At the DFT (r2SCAN) level, orthorhombic RuLuB₂ (Pnma, no. 62) shows an average volume per atom of 11.9 Å³/atom. Experiment gives it a volume of 11.93 Å³/atom (diffraction).
At the r2SCAN+rVV10 level, the (11-20) face of rhombohedral Al₃Sb₄ (R3m, no. 160) shows a surface energy of 0.71 J m-2.